Calculated properties

Sn₃Rh₄Ca₂Sb in P-4m2, #115 | r2SCAN meta-GGA | average QTAIM atomic volume of Ca 14.6 Å3 | average QTAIM atomic volume of Rh 23.5 Å3 | average QTAIM atomic volume of Sn 22.2 Å3 | average QTAIM atomic volume of Sb 23.7 Å3
O₂Mn₂F₉ in C2/c, #15 | r2SCAN+U+rVV10 | average volume per atom 12.1 Å3/atom [measured: volume 12.57 Å³/atom (diffraction)]
InPd₂RuSc₄ in R-3m, #166 | r2SCAN meta-GGA | Drude plasma energy ħΩ_p 4.67 eV | root mean square (RMS) electron velocity on the Fermi surface 5.20 ×10⁵ m/s | product of resistivity and mean free path 12.3 ×10⁻¹⁶ Ω m² | minimum unscreened plasma frequency 4.54 eV | ωp,max 4.73 eV | product of resistivity and electron mean free path along the most favourable axis 12.0 ×10⁻¹⁶ Ω m²
YIrPdIn in F-43m | r2SCAN meta-GGA | average Bader charge of Y 1.71 e | average Bader charge of Ir -1.48 e | average Bader charge of Pd -0.73 e | average Bader charge of In 0.50 e
BaCu2In5 in Immm | r2SCAN meta-GGA | average QTAIM atomic volume of Ba 28.4 Å3 | average QTAIM atomic volume of Cu 18.1 Å3 | average QTAIM atomic volume of In 25.1 Å3
C₁₃H₁₁NO₅S in P-1, #2 | r2SCAN+rVV10 | shortest C–H bond length 1.08 Å | shortest C–O bond length 1.19 Å | shortest O–N bond length 1.37 Å | shortest C–C bond length 1.38 Å | shortest C–S bond length 1.79 Å
Cu₂Mg₄Y in P4₂/mnm, #136 | r2SCAN meta-GGA | real part of the dielectric function at 633 nm -15 | absorptive part ε2 of the complex permittivity for 633 nm light 13
Al₄Pt₂La₃ in C2/m, #12 | r2SCAN meta-GGA | average Bader charge of La 1.37 e | average Bader charge of Pt -3.12 e | average Bader charge of Al 0.53 e
As2O3 in P42/n | r2SCAN+rVV10 | hole effective mass in the ab plane 3.0 mₑ | hole eff. mass (c direction) 5.5 mₑ
GaAg₂Ba₄ in R-3m, #166 | r2SCAN meta-GGA (remark: metallic, and in good metals electrons carry most of the heat) | B/G 1.68 | longitudinal sound velocity vL 2.66 km s⁻¹ | transverse elastic wave velocity vt 1.53 km s⁻¹ | mean sound speed 1.70 km s⁻¹ | T_Debye 149 K | lower limit of lattice thermal conductivity 0.28 W/m-K
KCN₇ in P2₁/c, #14 | r2SCAN meta-GGA | Vzz(K) 0.84 ×10²¹ V/m² | asymmetry parameter η of the K EFG tensor 0.80 | magnitude of the K quadrupole coupling constant 1.22 MHz | highest K NQR frequency 0.672 MHz | Vzz(C) -1.28 ×10²¹ V/m² | asymmetry parameter η of the C EFG tensor 0.67
Mo₅KO₁₃ in P2₁, #4 | r2SCAN+U | computed lowest direct bandgap 0.59 eV
Al₆AuPdBa₂ in R-3m, #166 | r2SCAN meta-GGA | Ba 5d projected DOS at the Fermi level (states/eV per Ba atom) 0.27 | Pd 4d projected DOS at the Fermi level (states/eV per Pd atom) 0.081 | Au 5d projected DOS at the Fermi level (states/eV per Au atom) 0.083 | Al 3p projected DOS at the Fermi level (states/eV per Al atom) 0.18
UScSr₂O₆ in P2₁/c, #14 | r2SCAN+U | energy separation between the spin-up and spin-down valence band maxima 1.29 eV | opposite-spin conduction band edge above the CBM 0.18 eV
MgAtBr in C2/m, #12 | r2SCAN+rVV10 shifted to the HSE06 gap | refractive index in the long-wavelength limit 2.06 | electronic part of the relative permittivity (εel) 4.24 | RI at 589 nm 2.13 | long-wavelength birefringence 0.048 | birefringence (λ = 589 nm) 0.061 | Abbe coefficient 21
Ni₁₄MnGe in P4/mmm, #123 | r2SCAN meta-GGA | DOS(EF) 1.16 per eV per atom
olivine Co₂SiO₄ | r2SCAN+U | electron occupation of the 3d subshell per cobalt atom 7.2 | cobalt 3d band centre (filled states only, valence band top at zero) -2.76 eV | electron occupation of the 3p subshell per silicon atom 0.9 | silicon 3p band centre (filled states only, valence band top at zero) -5.50 eV | electron occupation of the 2p subshell per oxygen atom 5.2 | oxygen 2p band centre (filled states only, valence band top at zero) -3.98 eV
Ru₄NbSc₃ in I4/mmm, #139 | r2SCAN meta-GGA | unscreened Drude ħω_p 5.69 eV | lowest unscreened intraband plasma energy over electric-field directions 5.40 eV | lowest volume plasmon energy Ep 11.42 eV | absorptance averaged over the solar spectrum in the opaque limit 44 % | luminous transmittance T_lum for a 10 nm thin film 20 % | spectral width of the indefinite-permittivity range 0.00 eV
Cu₄Ta₅Ge₄ in I4/m, #87 | r2SCAN meta-GGA | electron occupation of the 4p subshell per germanium atom 3.2 | Ge 4p-band center vs. EF (occupied states) -4.29 eV
Mg3Pt2Si4 in C2/m | r2SCAN meta-GGA (remark: metallic, and in good metals electrons carry most of the heat) | B/G 2.69 | longitudinal sound velocity vL 4.87 km s⁻¹ | transverse elastic wave velocity vt 2.43 km s⁻¹ | mean sound speed 2.72 km s⁻¹ | T_Debye 316 K | lower limit of lattice thermal conductivity 0.82 W/m-K
Ni₅CrP₆O₂₄ in R3, #146 | r2SCAN+U | ΔE_hull 131 meV atom⁻¹ | mass density 3.62 g cm⁻³
GaPSe₄ in P-42c, #112 | r2SCAN+rVV10 | Vzz(Se) 43.2 ×10²¹ V/m² | asymmetry parameter η of the Se EFG tensor 0.75
NpNaKSe₃ in P2₁/m, #11 | r2SCAN+rVV10 | Vzz(K) -1.51 ×10²¹ V/m² | asymmetry parameter η of the K EFG tensor 0.35 | magnitude of the K quadrupole coupling constant 2.20 MHz | highest K NQR frequency 1.12 MHz | Vzz(Na) 0.21 ×10²¹ V/m² | asymmetry parameter η of the Na EFG tensor 0.53
NaNdGa4Se8 in Fddd | r2SCAN+rVV10 | average Bader charge of Na 0.88 e | average Bader charge of Nd 1.93 e | average Bader charge of Ga 1.08 e | average Bader charge of Se -0.89 e
InMg₂Sr in Cmcm, #63 | r2SCAN meta-GGA (remark: metallic, and in good metals electrons carry most of the heat) | B/G 1.79 | longitudinal sound velocity vL 4.04 km s⁻¹ | transverse elastic wave velocity vt 2.29 km s⁻¹ | mean sound speed 2.54 km s⁻¹ | T_Debye 244 K | lower limit of lattice thermal conductivity 0.50 W/m-K
Y5Si3 in P63/mcm | r2SCAN meta-GGA | Vzz(Si) 3.05 ×10²¹ V/m² | asymmetry parameter η of the Si EFG tensor 0.05
PdBaGe₂ in Pmmn, #59 | r2SCAN meta-GGA | ρλ along the worst axis 176 ×10⁻¹⁶ Ω m²
U3O8 in Cmmm | r2SCAN+U | shear modulus of elasticity 64.7 GPa | E-modulus 174 GPa | Poisson's ratio ν 0.34 | mass density 8.28 g cm⁻³ | bulk modulus −V(∂P/∂V) 178 GPa | universal anisotropy 4.7 [measured: U3O8 (Amm2): Young's modulus 172.2 GPa (293 K); U3O8 (orthorhombic, Amm2): density 8.3 g/cm³ (293 K)]
NpBa₃KS₆ in R-3c, #167 | r2SCAN+rVV10 | Np-projected spin moment magnitude from a calculation with spin-orbit coupling 2.10 Bohr magnetons
Zn₂RuLa in Pnma, #62 | r2SCAN meta-GGA | second-order elastic constant C44 42.3 GPa | second-order elastic constant C55 15.7 GPa | second-order elastic constant C66 45.3 GPa
Zr6InGa in P4/mmm | r2SCAN meta-GGA | Vzz(In) 0.59 ×10²¹ V/m² | asymmetry parameter η of the In EFG tensor 0.00 | magnitude of the In quadrupole coupling constant 10.9 MHz | highest In NQR frequency 1.82 MHz | Vzz(Ga) -0.48 ×10²¹ V/m² | asymmetry parameter η of the Ga EFG tensor 0.00
NH₄N₂SO₂F₅ in P2₁/m, #11 | r2SCAN+rVV10 | hole effective mass along a 18 mₑ | mh* (∥ b) 46 mₑ